First-principles data

1. CeB2C2 (Pbam, No. 55): DFT-r2SCAN average volume per atom 11 Å^3/atom [experiment: CeB2C2 (P4/mbm): volume = 11.22 Å³/atom (diffraction)]
2. GdAg2Ge2 (I4/mmm, No. 139): DFT-r2SCAN average volume per atom 20 Å^3/atom
3. Ba2Co2O5 (P2_1/c, No. 14): r2SCAN+U average volume per atom 16 Å^3/atom
4. Tl3CrO4 (P2_1, No. 4): r2SCAN+U average volume per atom 21 Å^3/atom
5. Co5(PO4)3 (C2, No. 5): DFT-r2SCAN average volume per atom 14 Å^3/atom
6. Ag3Pb(PO4)2 (C2/m): DFT-r2SCAN average volume per atom 13 Å^3/atom
7. Sr2BN2Cl (R-3m, No. 166): r2SCAN+rVV10 average volume per atom 20 Å^3/atom [experiment: Sr2BN2Cl (Pnma): volume = 19.73 Å³/atom (diffraction)]
8. α-lithium nitride: DFT-PBE average volume per atom 11 Å^3/atom [experiment: volume = 11.36 Å³/atom (diffraction)]
9. Ca3TeO6 (R-3): DFT-r2SCAN average volume per atom 14 Å^3/atom
10. manganese(II) oxide (MnO) (Pm-3n, No. 223): r2SCAN+U average volume per atom 16 Å^3/atom [experiment: MnO (Fm-3m): volume = 10.99 Å³/atom (diffraction)]
11. molybdenum sulfide selenide (MoSeS) (R-3m, No. 166): r2SCAN+D4 average volume per atom 19 Å^3/atom
12. Hf2NiPt (P21/m): DFT-r2SCAN average volume per atom 17 Å^3/atom
13. TiFe4Si3 (P4/mmm, No. 123): DFT-r2SCAN average volume per atom 11 Å^3/atom
14. Y2Co9Ni6Cu2 (P6_3/mmc, No. 194): DFT-r2SCAN average volume per atom 13 Å^3/atom
15. lutetium hafnate (Lu2Hf2O7) (P1, No. 1): DFT-HSE06 average volume per atom 12 Å^3/atom
16. LiTiP2Se6 (C2, No. 5): r2SCAN+rVV10 average volume per atom 23 Å^3/atom